Sr2HfTiO6 in Amm2, +3% biaxial strain in the (100) plane | PBE | mean atomic volume 14.1 Å^3/atom
GaScAl2O6 in I-42m | MACE-MPA-0 (machine-learned potential) | mean atomic volume 9.6 Å^3/atom
InGaNSb in P3m1 | r2SCAN | mean atomic volume 21.7 Å^3/atom
LaYAl2O6 in R32, +1% biaxial strain in the (0001) plane | PET-MAD-S 1.6 (machine-learned potential) | mean atomic volume 10.7 Å^3/atom
CoAuAl3 in P3m1, +2% uniaxial strain along [0001] | MACE-MPA-0 (machine-learned potential) | mean atomic volume 15.5 Å^3/atom
Fe9PtSn2 in Cmmm | PBEsol | mean atomic volume 12.9 Å^3/atom
Si11C in Pm, -1% biaxial strain in the (001) plane | Tersoff (force field) | mean atomic volume 17.7 Å^3/atom
TiSi2O6 in C222 | PBEsol | mean atomic volume 15.7 Å^3/atom
CuIn2PS2 in I-4m2, at 1.5 GPa | PBEsol | mean atomic volume 21.9 Å^3/atom
θ-Al2Cu in I4/mcm | r2SCAN | mean atomic volume 14.4 Å^3/atom [measured: volume = 14.96 Å³/atom (diffraction)]
Ba2ZrTiO6 in Pmm2, -1.5% biaxial strain in the (001) plane | rigid-ion Morse (force field) (remark: doubtful) | mean atomic volume 13.6 Å^3/atom
Al3Ta3N8 in Pm, +0.75% biaxial strain in the (001) plane | PBEsol | mean atomic volume 13.4 Å^3/atom
Sm4Fe3Sn8 in Pmm2 | PBE | mean atomic volume 24.2 Å^3/atom
NbZrSi2O8 in I-4m2 | PBEsol | mean atomic volume 10.7 Å^3/atom
molybdenum monoarsenide (MoAs) in I4_1md | PBE | mean atomic volume 16.6 Å^3/atom
ordered Cs0.5Rb0.5I4 in Pc | PBE | mean atomic volume 52.0 Å^3/atom